We ran HSE on KAs4O6Br (space group No. 191) and found that its calculated electronic band gap is 4.23 eV.
When YFeRuB2 (space group No. 43) is calculated with r²SCAN, the volume per atom is 13.3 A^3/atom.
When calcite-type InBO3 (space group R-3c) is calculated with r²SCAN, the theoretical density is 5.49 g/cm^3, the decomposition energy (negative if stable) is -90 meV atom⁻¹ and the cohesive energy E_c is 5.71 eV per atom.
When SrGa2Sb2O7 (space group No. 155) is calculated with r²SCAN (remark: without LO-TO splitting), the highest phonon wavenumber at q = 0 (without LO–TO splitting) is 888 cm^-1.
When Ti2PoO6 (space group P-31m) is calculated with r²SCAN, the effective mass of electrons is 0.82 m_0.
When RbAu2 (space group No. 191) is calculated with r²SCAN+rVV10, for the best-conducting or the mean polarisation, the photon energy at which the imaginary part of the interband dielectric function reaches 1 (highest-conductivity polarization or polarization average) is 1.68 eV and the lowest plasmon excitation energy (polarization-averaged or polarized along the best-conducting direction) is 1.53 eV.
We ran phonons alone in r²SCAN, at 300 K on C15 ScAl2 (space group No. 227) and found that its electron MFP at 300 K from r²SCAN is 9.5 nm.
When V2Mo2O11 (space group No. 5) is calculated with r²SCAN+rVV10 (remark: without LO-TO splitting), the highest phonon wavenumber at q = 0 (without LO–TO splitting) is 1012 cm^-1.
Experiment gives BaAgP3O9 (P212121) a volume of 14.38 Å³/atom (diffraction). We ran r²SCAN+rVV10 on BaAgP3O9 (space group P212121) and found that its volume per atom is 14.1 A^3/atom.
When Cs2Pd3H2 (space group R-3m) is calculated with r²SCAN, the ΔH_f is -0.23 eV per atom.
We ran HSE on AgGaBr4 (space group No. 88) and found that its calculated E_g (direct) is 3.74 eV.
We ran DD-RSH-CAM with spin-orbit coupling on Mg2PoI2 (space group No. 166) and found that its calculated excess of the smallest direct bandgap over the fundamental bandgap at the DD-RSH-CAM level is 1.01 eV.
We ran r²SCAN, of the electrons alone, at long wavelengths on RbReO4 (space group No. 121) and found that its real part of the refractive index is 1.522 and its double refraction is 0.037.
We ran r²SCAN on BaPtSe2 (space group No. 127) and found that its net magnetic moment μ is 0.00 μB per atom.
We ran r²SCAN on MgZrCu2 (space group No. 225) and found that its ΔH_f is -0.18 eV per atom.
We ran Boltzmann equation in PET-OMAD, on a structure that the potential relaxed and DFT didn't on Rb2SrHgSb2 (space group No. 26) (temperature: 300) and found that its MLIP-BTE fraction of phonon thermal conductivity arising from intermode tunneling at 300 K is 31 %, its four-phonon scattering fraction for heat-carrying phonons at 300 K (BTE, MLIP) is 11 % and its cutoff MFP giving half of the total lattice thermal conductivity at 300 K by the BTE with a machine-learned force field is 11.4 nm.
We ran a calculation of effective masses (r²SCAN on HSE06's structure, without spin-orbit coupling) on double perovskite Sr2AlSbO6 and found that its hole effective mass in the lightest direction is 1.71 m_0, its effective hole mass m_h* along the direction of largest mass is 1.71 m_0, its splitting between the top two valence bands at the VBM is 0.00 eV, its minimum same-k energy spacing from the lowest conduction band to the next near the conduction band minimum in r²SCAN is 2.79 eV and its minimum splitting between the top two valence bands near the VBM is 0.00 eV.
We ran r²SCAN+rVV10 on CsSnS3 (space group No. 2) and found that its frequency of the lowest-lying optical mode is 46 cm^-1, its highest phonon frequency at Γ with the non-analytical term correction is 470 cm^-1 and its vibrational frequency of cesium moving in phase with its own copies is 60 cm^-1.
We ran r²SCAN, of the electrons alone on Pb2OS (space group No. 11) and found that its double refraction is 0.360 and its real part of the refractive index is 2.948.
When TeOF2 (space group No. 19) is calculated with r²SCAN+rVV10, the net magnetic moment μ is 0.00 μB per atom.
We ran a learned potential, harmonic, on a structure that the potential relaxed and DFT didn't on LiRh6B4 (space group No. 187) and found that its lowest Γ-point optical phonon frequency from a machine-learned potential (negative if imaginary) is 76 cm^-1, its ω_max(Γ) (MLIP, no LO-TO splitting) is 537 cm^-1, its phonon ω_min over cell-doubling q (ML potential, < 0 if imaginary) is 36 cm^-1, its wavenumber of the largest imaginary mode from a machine-learned force field (written as negative, 0 if absent) is 0 cm^-1, its maximum phonon frequency (machine-learning potential) is 537 cm^-1 and its average vibrational frequency calculated with a machine-learned force field is 279 cm^-1.
When B2 CaHg is calculated with r²SCAN, the solar absorptance of a flat surface is 25 %, the localised surface plasmon Q factor (−ε_1/ε_2) for 250 nm light is 0.22, the reflectance at 250 nm is 39 % and the T_vis (daylight, 10 nm thick film) is 54 %.
We ran r²SCAN on α-PbO and found that its ion-clamped dielectric constant (r²SCAN) is 6.03.
When Zr2PN (space group P63/mmc) is calculated with r²SCAN+rVV10, the net magnetic moment μ is 0.00 μB per atom.
Measurements on In2Te3 (α, cubic, F-43m) find a band gap of 1.02 eV. We ran HSE on Bi2Te3-type In2Te3 and found that its calculated electronic band gap is 0.00 eV.
We ran r²SCAN+rVV10 on RbTaWO6 (space group No. 74) and found that its theoretical density is 6.58 g/cm^3, its decomposition energy (negative if stable) is 9 meV atom⁻¹ and its cohesive energy E_c is 6.57 eV per atom.
When BaCo2Ge2O7 (space group No. 15) is calculated with r²SCAN (remark: the magnetic order is undecided), the maximum local magnetic moment is 2.48 μ_B, the μ_0M_s is 0.00 T and the ferromagnetic stabilization energy relative to the lowest competing magnetic order is -12 meV per magnetic atom.
We ran r²SCAN+rVV10 on KCrSnS4 (space group No. 6) and found that its DOS effective mass of electrons m_de is 0.88 m_0, its electron effective mass in the lightest direction is 0.40 m_0, its maximum directional electron effective mass is 3.39 m_0, its splitting between the lowest and next conduction bands at the conduction band minimum is 1.15 eV, its m*_DOS,h is 3.55 m_0 and its hole effective mass in the lightest direction is 0.44 m_0.
We ran a learned potential, quasi-harmonic to first order, on a structure that the potential relaxed and DFT didn't on La4Ga3 (space group No. 220) and found that its orientationally averaged coefficient of linear thermal expansion α at 300 K from a machine-learned interatomic potential is 12.2 10⁻⁶/K, its MLIP-predicted mean CLTE, 300 K to 1000 K is 12.4 10⁻⁶/K, its MLIP-predicted mode-averaged Gruneisen parameter at T = 300 K is 1.28, its α_V K_T (300 K, ML potential) is 1.80 MPa/K, its α_a(300 K) from a machine-learned interatomic potential is 12.2 10⁻⁶/K and its coefficient of thermal expansion in the b direction at 300 K calculated with a machine learning interatomic potential is 12.2 10⁻⁶/K.
We ran HSE on AgZr2S3Cl3 (space group P31m) and found that its calculated electronic band gap is 3.05 eV.
Measurements on LiLuF4 (I41/a) find a refractive index of 1.468 (scheelite, at 632.8 nm, in the basal plane, 300 K). When LiLuF4 (space group I41/a) is calculated with r²SCAN, of the electrons alone, at long wavelengths, the real part of the refractive index is 1.510 and the double refraction is 0.028.
We ran r²SCAN on Cr4AlB4 (space group Immm) and found that its B_0 is 273 GPa.